compound  space group  system  theory  remark  result  observed
La/Ta co-substituted Pca2₁ ZrO2 (La on 12.5% of cation sites, Ta on 12.5% of cation sites)  -  stress-free, Zr24La4Ta4O64 SQS supercell, one configuration  LDA  not checked against measurements; the polar phase is strongly distorted  unit-cell edge length a 5.247 Å; b-axis lattice parameter 5.076 Å; unit-cell parameter c 5.107 Å  -
Ruddlesden-Popper Ba2ZrO4  -  (001) film at 0% biaxial strain, space group P42/ncm, the ideal Ruddlesden-Popper cell's axes a ≤ b  LDA  not checked against measurements; functionals give different space groups  unit-cell edge length a 4.141 Å; unit cell parameter b 4.141 Å; c-axis length 13.208 Å; V per formula unit 113.25 Å³; average M–X–M angle between connected octahedra 177.3 degrees  -
hexagonal Lu5Ge3  P63/mcm  -  r²SCAN  -  lattice parameter along the a axis 8.242 Å; c-axis length 6.190 Å  a = 8.24, c = 6.17 Å (hexagonal)
polar orthorhombic (Pca21) Hf0.5Zr0.5O2 with Ce on 12.5% of the cation sites  -  (001) film at +2% biaxial strain, one quasi-random Hf14Zr14Ce4O64 cell  PBEsol  not checked against measurements  unit-cell edge length a 5.383 Å; b-axis lattice parameter 5.189 Å; unit-cell parameter c 5.051 Å  -
anatase TiO2 supercell of 16 formula units with 1 Sc and 1 V substituting for Ti  -  lowest-energy configuration found, zero stress, space group P1, axes of the ideal anatase cell with a ≤ b  PBEsol  not checked against measurements  unit-cell edge length a 3.778 Å; unit cell parameter b 3.792 Å; c-axis length 9.543 Å; V per formula unit 34.17 Å³; largest cell-angle deviation Δθ_max from 90° 0.3 degrees  -
hafnium-doped wurtzite AlN (6.25% of the cation sites) with 2.08% compensating cation vacancies  -  stress-free, Al44Hf3N48 SQS supercell, one configuration  r2SCAN+rVV10  not checked against measurements  unit-cell edge length a 3.138 Å; unit-cell parameter c 4.995 Å  -
La/W co-substituted Pca2₁ Hf0.5Zr0.5O2 (La on 12.5% of cation sites, W on 6.25% of cation sites)  -  stress-free, Hf13Zr13La4W2O64 SQS supercell, one configuration  LDA  not checked against measurements  unit-cell edge length a 5.263 Å; b-axis lattice parameter 5.073 Å; unit-cell parameter c 5.095 Å  -
a random zinc-blende Ga0.75Al0.25P alloy  -  -  r²SCAN  -  unit-cell edge length a 5.459 Å; average aluminum-phosphorus bond length 2.366 Å; average gallium-phosphorus bond length 2.363 Å  -
Al-doped rutile TiO2 with 1 Al replacing Ti and 1 interstitial H per 8 formula units  -  (110) film with in-plane lattice fixed to RuO2, most favorable arrangement found, P1 symmetry, a ≤ b in the ideal rutile frame  LDA  not checked against measurements  unit-cell edge length a 4.396 Å; unit cell parameter b 4.505 Å; c-axis length 3.077 Å; V per formula unit 30.46 Å³; largest cell-angle deviation Δθ_max from 90° 1.2 degrees  -
wurtzite ZnO with Cd on 25% of the cation sites  -  (0001) film at -1% biaxial strain, one quasi-random Zn36Cd12O48 cell  r2SCAN+rVV10  not checked against measurements  unit-cell edge length a 3.286 Å; unit-cell parameter c 5.367 Å  -
Pca2₁ Hf0.5Zr0.5O2 with 3.12% Ga on cation sites and 1.56% F on anion sites  -  stress-free, Zr16Hf15GaO63F SQS supercell, one configuration  LDA  not checked against measurements  unit-cell edge length a 5.199 Å; b-axis lattice parameter 4.992 Å; unit-cell parameter c 5.012 Å  -
rocksalt ScS  Fm-3m  -  PBEsol  -  lattice parameter along the a axis 5.147 Å  a = 5.166 Å (diffraction)
polar orthorhombic ZrO2 (space group 29) with cation-site Ba at 3.12% and compensating O vacancies on 1.56% of the O sublattice  -  (111) film, +3% epitaxial strain, one Zr31BaO63 SQS supercell  PBEsol  not checked against measurements  unit-cell edge length a 5.342 Å; b-axis lattice parameter 5.118 Å; unit-cell parameter c 5.143 Å  -
layered hexagonal (held flat) AlN with Gd on 41.7% of the cation sites  -  stress-free, one quasi-random Al28Gd20N48 cell  r²SCAN  not checked against measurements  unit-cell edge length a 3.609 Å; unit-cell parameter c 4.767 Å  -
rutile TiO2 with 2 Sc_Ti and 1 V_O per 8-f.u. cell  -  lowest-energy arrangement considered, (101) film with in-plane lattice parameters fixed to those of SnO2, SG P1, axes as in ideal rutile  LDA  not checked against measurements  unit-cell edge length a 4.700 Å; unit cell parameter b 4.727 Å; c-axis length 3.001 Å; V per formula unit 33.22 Å³; largest cell-angle deviation Δθ_max from 90° 3.6 degrees  -
a (001) superlattice of rock-salt MgO and BeO  -  1 and 1 cation planes in turn, stress-free, space group P21, pseudocubic axes a ≤ b  LDA  not checked against measurements; the rock-salt cell is probably only metastable  unit-cell edge length a 4.176 Å; unit cell parameter b 4.181 Å; c-axis length 4.034 Å; V per formula unit 17.60 Å³; largest cell-angle deviation Δθ_max from 90° 2.0 degrees  -
AlN in the flat-layer P6_3/mmc-type hexagonal structure (planarity imposed), 8.33% of cation sites occupied by Nd  -  stress-free, Al44Nd4N48 SQS supercell, one configuration  PBEsol  not checked against measurements  unit-cell edge length a 3.372 Å; unit-cell parameter c 4.296 Å  -
polar orthorhombic Hf0.5Zr0.5O2 (space group 29) with cation-site Y at 12.5% and compensating O vacancies on 3.12% of the O sublattice  -  (001) film, 0% epitaxial strain, one Hf14Zr14Y4O62 SQS supercell  PBEsol  not checked against measurements  unit-cell edge length a 5.245 Å; b-axis lattice parameter 5.073 Å; unit-cell parameter c 5.119 Å  -
8-formula-unit anatase TiO2 supercell with 1 Hf substituted for Ti  -  (001) film at +2% biaxial strain, space group P2, the ideal anatase cell's axes a ≤ b  PBEsol  not checked against measurements  unit-cell edge length a 3.871 Å; unit cell parameter b 3.871 Å; c-axis length 9.441 Å; V per formula unit 35.36 Å³; largest cell-angle deviation Δθ_max from 90° 0.2 degrees  -
SrTiO3 (perovskite, 8 f.u.) with In-for-Ti substitution (×1) and interstitial H (×1)  -  most favorable arrangement found, cell and ions relaxed, space group P1, referred to pseudo-cubic axes a ≤ b ≤ c  LDA  not checked against measurements  unit-cell edge length a 3.837 Å; unit cell parameter b 3.869 Å; c-axis length 3.969 Å; V per formula unit 58.93 Å³; average M–X–M angle between connected octahedra 166.7 degrees; largest cell-angle deviation Δθ_max from 90° 0.2 degrees  -
beryllium-doped wurtzite ZnO (8.33% of cation sites)  -  (0001) film, -2% epitaxial strain, one Zn44Be4O48 SQS supercell  r²SCAN  not checked against measurements  unit-cell edge length a 3.124 Å; unit-cell parameter c 5.235 Å  -
wurtzite AlN co-doped with Mg (16.7% of cation sites) and Ta (8.33% of cation sites)  -  (0001) film, -2% epitaxial strain, one Al36Mg8Ta4N48 SQS supercell  PBEsol  not checked against measurements  unit-cell edge length a 3.125 Å; unit-cell parameter c 5.110 Å  -
GaN in the flat-layer P6_3/mmc-type hexagonal structure (planarity imposed), 16.7% of cation sites occupied by B  -  stress-free, Ga40B8N48 SQS supercell, one configuration  PBEsol  not checked against measurements  unit-cell edge length a 3.127 Å; unit-cell parameter c 5.163 Å  -
layered hexagonal (held flat) ZnO with Be on 8.33% of the cation sites  -  stress-free, one quasi-random Zn44Be4O48 cell  LDA  not checked against measurements  unit-cell edge length a 3.303 Å; unit-cell parameter c 4.478 Å  -
indium-doped wurtzite GaN (33.3% of cation sites)  -  (0001) film, 0% epitaxial strain, one Ga32In16N48 SQS supercell  LDA  not checked against measurements  unit-cell edge length a 3.268 Å; unit-cell parameter c 5.313 Å  -
wurtzite ZnO with Li on 25% of the cation sites and B on 25% of the cation sites  -  stress-free, one quasi-random Zn24Li12B12O48 cell  LDA  not checked against measurements  unit-cell edge length a 3.027 Å; unit-cell parameter c 4.877 Å  -
La/Ta co-substituted Pca2₁ ZrO2 (La on 6.25% of cation sites, Ta on 6.25% of cation sites)  -  (001) film, 0% epitaxial strain, one Zr28La2Ta2O64 SQS supercell  PBEsol  not checked against measurements  unit-cell edge length a 5.276 Å; b-axis lattice parameter 5.086 Å; unit-cell parameter c 5.104 Å  -
layered hexagonal ZnO (layers constrained to be planar) with 25% of the cations replaced by Mg atoms that fill adjacent basal planes one after another  -  variable-cell relaxation to zero stress, Zn36Mg12O48 supercell  PBEsol  not checked against measurements  unit-cell edge length a 3.442 Å; unit-cell parameter c 4.371 Å  -
anatase TiO2 with 1 Gd for Ti and 1 Ta for Ti in 8 formula units  -  lowest arrangement found, stress-free, space group P1, the ideal anatase cell's axes a ≤ b  PBEsol  not checked against measurements  unit-cell edge length a 3.780 Å; unit cell parameter b 3.841 Å; c-axis length 10.175 Å; V per formula unit 36.93 Å³; largest cell-angle deviation Δθ_max from 90° 0.6 degrees  -
wurtzite ZnO with Mg on 33.3% of the cation sites  -  (0001) film at -2% biaxial strain, one quasi-random Zn32Mg16O48 cell  r²SCAN  not checked against measurements  unit-cell edge length a 3.182 Å; unit-cell parameter c 5.278 Å  -
layered hexagonal (held flat) AlN with Sc on 8.33% of the cation sites  -  clamped to the wurtzite phase's (0001) plane at +1% biaxial strain, one quasi-random Al44Sc4N48 cell  PBEsol  not checked against measurements  unit-cell edge length a 3.182 Å; unit-cell parameter c 4.365 Å  -
wurtzite GaN co-doped with Be (4.17% of cation sites) and Sn (4.17% of cation sites)  -  stress-free, Ga44Be2Sn2N48 SQS supercell, one configuration  r²SCAN  not checked against measurements  unit-cell edge length a 3.183 Å; unit-cell parameter c 5.182 Å  -